Computed values

When trigonal ordered Cd0.5Zn0.5S in P3m1 is calculated with Stillinger-Weber (force field), the V/N is 22.2 Å³ per atom.

We ran DFT-PBE on tetragonal thallium tetrachloroaluminate (TlAlCl4) in I4/mcm and found that its V/N is 27.0 Å³ per atom.

When hexagonal Sc5Si3 in P6_3/mcm is calculated with DFT-PBE, the V/N is 19.7 Å³ per atom.

When tetragonal zirconium germanate (ZrGeO4) in P-4m2 is calculated with MACE-MPA-0+D3(BJ) (machine-learned potential), the V/N is 10.8 Å³ per atom. When ZrGeO4 (I41/a) is measured, the volume is 10.41 Å³/atom (diffraction).

We ran DFT-PBE on monoclinic Ta2VMn in P2/m (ε_biax = -2% in the (001) plane) and found that its V/N is 15.0 Å³ per atom.

We ran BLYP+SOC on trigonal ordered Ge0.625Sn0.375 in P3m1 (uniaxially strained by -3.6% along [0001]) and found that its V/N is 30.0 Å³ per atom.

We ran PET-OMAD-S+D3(BJ) (machine-learned potential) on 1T-tin diselenide in P-3m1 and found that its V/N is 23.3 Å³ per atom. Experiment gives SnSe2 (P-3m1) a volume of 25.74 Å³/atom (diffraction).

We ran PET-OMAD-S (machine-learned potential) on zinc-blende indium phosphide and found that its V/N is 25.4 Å³ per atom. In experiments on it, the volume is 25.27 Å³/atom (diffraction).

We ran PET-OMAD-S (machine-learned potential) on orthorhombic Ba2BiTaO6 in Pmm2 (ε_biax = +3% in the (001) plane) and found that its V/N is 17.2 Å³ per atom.

We ran DFT-PBEsol on hexagonal SrIn2P2 in P6_3/mmc (uniaxially strained by +3% along [0001]) and found that its V/N is 26.2 Å³ per atom. In the lab, unstrained SrIn2P2 (P63/mmc) shows a volume of 25.86 Å³/atom (90 K, diffraction).

When dhcp Pd in P63/mmc is calculated with GFN1-xTB (tight binding), the V/N is 15.8 Å³ per atom. In the lab, Pd (Fm-3m) shows a volume of 14.71 Å³/atom (diffraction).

When Zr2TiC3 in Immm is calculated with MACE-MPA-0 (machine-learned potential), the V/N is 12.4 Å³ per atom.

We ran DFT-r2SCAN on trigonal Ta3Re7 in P3m1 and found that its V/N is 15.8 Å³ per atom.

We ran PET-OMat-S (machine-learned potential) on monoclinic Ca4GeN4 in P2_1/c (ε_biax = +1.5% in the (010) plane) and found that its V/N is 16.1 Å³ per atom.

We ran PET-MAD-S 1.6 (machine-learned potential) on tetragonal WGeSi in I4mm (ε_biax = +0.75% in the (100) plane) and found that its V/N is 14.3 Å³ per atom.

When Fe2S3O12 in R-3 is calculated with MACE-MPA-0 (machine-learned potential), the V/N is 13.6 Å³ per atom. When it is measured, the volume is 12.75 Å³/atom (diffraction).

We ran DFT-PBEsol on cubic ordered Sc0.25Al0.75N in Pm-3m (uniaxially strained by +1% along [110]) and found that its V/N is 9.2 Å³ per atom.

We ran PET-OMat-S (machine-learned potential) on TiNbPt4Al2 in P4/mmm and found that its V/N is 15.5 Å³ per atom.

We ran vdW-DF on HfTaC2 in P-4m2 (-1% biaxial strain in the (100) plane) and found that its V/N is 15.2 Å³ per atom.

We ran DFT-PBEsol on trigonal MgCd2HgS4 in P3m1 and found that its V/N is 24.4 Å³ per atom.

We ran optB86b-vdW on Sn in Pm-3m (at 4 GPa) and found that its V/N is 26.8 Å³ per atom. In experiments on Sn (I41/amd) at ambient pressure, the volume is 27.05 Å³/atom (diffraction).

When B2 TiRu in Pm-3m is calculated with WC, the V/N is 14.2 Å³ per atom. In experiments on it, the volume is 14.42 Å³/atom (diffraction).

We ran MACE-MPA-0 (machine-learned potential) on monoclinic ReTcB4 in C2/m (ε_biax = -1.5% in the (001) plane) and found that its V/N is 8.9 Å³ per atom.

When tetragonal germanium dioxide (GeO2) in P4_32_12 is calculated with PBE+D3(BJ), the V/N is 14.6 Å³ per atom. Experiment gives GeO2 (P42/mnm) a volume of 9.20 Å³/atom (diffraction).

We ran DFT (LDA) on GaN in P63/mmc and found that its V/N is 9.4 Å³ per atom. Experiment gives GaN (P63mc) a volume of 11.52 Å³/atom (diffraction).

When body-centered cubic niobium is calculated with DFT-r2SCAN, the V/N is 18.0 Å³ per atom. In the lab, it shows a volume of 18.56 Å³/atom (diffraction).

When tetragonal LaBiAl2O6 in P4/nbm is calculated with MACE-MPA-0 (machine-learned potential), the V/N is 11.2 Å³ per atom.

We ran PET-OMat-S+D3(BJ) (machine-learned potential) on Sn3GeO8 in C2/m and found that its V/N is 11.7 Å³ per atom.

We ran PET-OMAD-S (machine-learned potential) on Ga4TeSeS2 in Fmm2 (-1% uniaxial strain along [001]) and found that its V/N is 22.5 Å³ per atom.

When tetragonal VTiCN in P4/mmm (uniaxially strained by -2% along [001]) is calculated with DFT-PBEsol, the V/N is 9.0 Å³ per atom.

We ran PET-OMat-S (machine-learned potential) on trigonal Al3PAs2 in P3m1 and found that its V/N is 22.6 Å³ per atom.

We ran DFT-PBE on monoclinic ordered Ga0.5Al0.5Sb in Cm (Cm atomic arrangement with 56% mixed pairs) and found that its V/N is 30.1 Å³ per atom.